Simulation summary

According to PBEsol, tetragonal Ru2Ba3O7 in I4/mmm (+2% [001] uniaxial strain) (remark: doubtful) has a magnetization M of 0.16 Bohr magnetons per atom.
At the HSEsol level, H2PbFe2As2O10 in C2/m (spins ferromagnetic) shows a magnetization M of 0.59 Bohr magnetons per atom.
According to r2SCAN, trigonal FeMnAgF6 in P321 has a magnetization M of 0.00 Bohr magnetons per atom.
At the r2SCAN level, full-Heusler Co2MnGe shows a magnetization M of 1.26 Bohr magnetons per atom. When Co2MnGe (Fm-3m) is measured, the saturation moment per atom is 1.27 μB (low temperature compared to Tc, SQUID magnetometry).
At the optB88-vdW level, tetragonal Ni2FeBe in P4/mmm ((001) in-plane biaxial strain of +2.25%) shows a magnetization M of 0.82 Bohr magnetons per atom.
According to r2SCAN, Cu2CrMnO4 in C2/c has a magnetization M of 0.88 Bohr magnetons per atom.
According to PBE, tetragonal ZnNiMn2 in P4/mmm has a magnetization M of 1.81 Bohr magnetons per atom.
At the PBE level, orthorhombic NiNaKF4 in Fmm2 ((001) in-plane biaxial strain of -1%) shows a magnetization M of 0.00 Bohr magnetons per atom.
At the PBE level, a sheet of MnFeBr4 shows a magnetization M of 1.50 Bohr magnetons per atom.
At the r²SCAN+rVV10 level, monoclinic MnBr2 in C2/m (under 1 GPa pressure) shows a magnetization M of 0.00 Bohr magnetons per atom.
According to PBE, bcc Ni has a magnetization M of 0.57 Bohr magnetons per atom. Experimentally, Ni (bcc, Im-3m) has a saturation moment per atom of 0.52 μB (film, grown on GaAs(100), thickness up to 3.5 nm).
At the vdW-DF-cx level, monoclinic Cr2NaKSe4 in C2/m (in the ferromagnetic phase) shows a magnetization M of 0.75 Bohr magnetons per atom.
At the PBE level, tetragonal FeMnCaP2 in I-4m2 (with the lattice vectors of CaMnFeAs2) shows a magnetization M of 0.27 Bohr magnetons per atom.
According to PBE+U, Mg4ScCrO7 in P63/mmc has a magnetization M of 0.23 Bohr magnetons per atom.
According to PBE, tetragonal AuPd6Fe in P4/mmm ((110) in-plane biaxial strain of +1.5%, no out-of-plane cell relaxation) has a magnetization M of 0.61 Bohr magnetons per atom.
According to PBE+D3(BJ), trigonal VMoS3Se in P3m1 ((0001) in-plane biaxial strain of -3.6%) has a magnetization M of 0.10 Bohr magnetons per atom.
According to r2SCAN, MnPtGe in P42/mmc has a magnetization M of 1.46 Bohr magnetons per atom. Experimentally, MnPtGe (P-62c) has a saturation moment per atom of 1.1 μB (powder, 1.8 K, SQUID magnetometry).
According to PBEsol, elpasolite VKRb2F6 (-2.4% [111] uniaxial strain) has a magnetization M of 0.20 Bohr magnetons per atom.
At the PBE level, orthorhombic NiLiPtFe in Pmmm shows a magnetization M of 0.99 Bohr magnetons per atom.
According to PBE, monoclinic VZrCr4C4 in C2/m has a magnetization M of 0.08 Bohr magnetons per atom.
At the PBE+U level, trigonal NiBi3O6 in P31c shows a magnetization M of 0.30 Bohr magnetons per atom.
According to PW91, monoclinic ZnMnS2 in Cm ((010) in-plane biaxial strain of +0.75%) has a magnetization M of 0.00 Bohr magnetons per atom.
According to r2SCAN, tetragonal NiSr2Si2O7 in P-421m has a magnetization M of 0.17 Bohr magnetons per atom.
At the PBEsol level, tetragonal Cr2SeTe in P4mm (+2.4% uniaxial deformation along [100], cell otherwise fixed) shows a magnetization M of 0.19 Bohr magnetons per atom.
According to WC, L11 CuNi in R-3m (remark: doubtful) has a magnetization M of 0.08 Bohr magnetons per atom.
At the PBEsol level, rhombohedral FeBiO3 in R3c (in the ferromagnetic phase) shows a magnetization M of 0.66 Bohr magnetons per atom. In experiments on FeBiO3 (perovskite), the saturation moment per atom is 0.01 μB (in a saturating field, 5 K, weak ferromagnetism of canted antiferromagnet, epitaxial film, SQUID magnetometry).
According to PBEsol, orthorhombic AlV2O4 in Imma has a magnetization M of 0.71 Bohr magnetons per atom.
At the LDA level, MnFeCo4Ni2 in P3m1 (+1% biaxial strain in the (0001) plane) shows a magnetization M of 1.00 Bohr magnetons per atom.
At the PBE level, rhombohedral MnNi6O8 in R-3m (remark: doubtful) shows a magnetization M of 0.03 Bohr magnetons per atom.
According to PBEsol, orthorhombic VCuLiO4 in Imma ((010) in-plane biaxial strain of -4.5%) has a magnetization M of 0.14 Bohr magnetons per atom. Experiment gives unstrained VCuLiO4 (Imma) a saturation moment per atom of 0.1643 μB (single crystal, in a saturating field, along c, 1.3 K, pulsed-field magnetisation).
At the WC level, a free-standing 2D crystal of SnVS2Se2 (with the lattice vectors of TaSnS2Se2) shows a magnetization M of 0.13 Bohr magnetons per atom.
According to r2SCAN, orthorhombic Ni5Pt4Fe2Mn in Pmm2 has a magnetization M of 1.28 Bohr magnetons per atom.